formula & space group & experiment & theory & calculated band gap [eV] \\
\hline
ZnInPSe & R3m & - & HSE06 & 1.72 \\
CuMg$_{2}$GaSe$_{4}$ (copper magnesium gallium selenide) & I-42m & - & r²SCAN & 1.42 \\
Mg-Ag-Hg compound MgAg$_{5}$Hg$_{2}$ & Pbam & - & r²SCAN+rVV10 & 0.00 \\
Ag2Hg3CdGa2S8 & P1 & - & HSE06 & 1.48 \\
wurtzite MgTe & P63mc & band gap = 3.49 eV (β, wurtzite, direct) & DD-RSH-CAM with spin-orbit coupling & 3.98 \\
Y$_{5}$ScN$_{6}$ (yttrium scandium nitride) & C2/m & - & HSE06 & 1.05 \\
gallium monosulfide & R-3m & GaS (3-layer polytype, R-3m): band gap = 2.55 eV (film, room-temperature photoluminescence) & DD-r²SCANH with spin-orbit coupling & 2.87 \\
Ca$_{2}$BiMnO$_{6}$ (calcium bismuth manganese oxide) & Cmc2$_{1}$ & - & HSE06 & 3.03 \\